DFT results

## LaLuSc2O6 (space group #6)
mBJ results
computed band gap: 4.51 eV

## barium carbonate (BaCO3) (space group #155)
HSE06@PBE results
computed smallest direct gap: 6.056 eV

## Y5AlN6 (space group #187)
PBEsol results
density: 4.859 g/cm³
mean distance to the nearest neighbour: 2.204 Å
lattice constant a: 3.933 Å
lattice constant c: 14.18 Å
mean distance from the Y site to its 4 nearest neighbours: 2.287 Å

## Ta6CN2 (space group #149), -1.2% uniaxial strain along [0001]
LDA results
computed band gap: 0.00 eV

## MoTeO6 (space group #31), +2% biaxial strain in the (010) plane
rev-vdW-DF2 results
longest distance from Te to its first shell of neighbours: 2.026 Å
strain normal to the (010) plane: -2.183 %

## Ga2PAs (space group P3m1)
r²SCAN results
mean electron effective mass: 0.17 m_e

## La2PtAlSi2 (space group #44)
r²SCAN results
remark: doubtful: it includes the strain energy of another functional's geometry
formation energy: -1.00 eV/atom

## Zr3Au4 (space group #148)
r²SCAN results
density of states within about 0.4 eV of the Fermi level: 0.877 states/eV per atom

## NaCl-type rubidium bromide, +1% biaxial strain in the (001) plane
PBE+D3(BJ) results
hole mass (harmonic mean over directions): 1.443 m_e
energy relative to the unstrained cell: 0.999 meV/atom
mean in-plane stress, positive in tension: 0.356 GPa

## SnGe5N8 (space group #216)
PBE results
volume: 10.8 Å³/atom

## wurtzite InP (space group P63mc)
PBE results
volume: 26.4 Å³/atom
lab value: InP (F-43m): volume = 25.27 Å³/atom (diffraction)

## InGaTe2, sheet
PBEsol+D3(BJ) results
remark: doubtful
ionization energy: 5.15 eV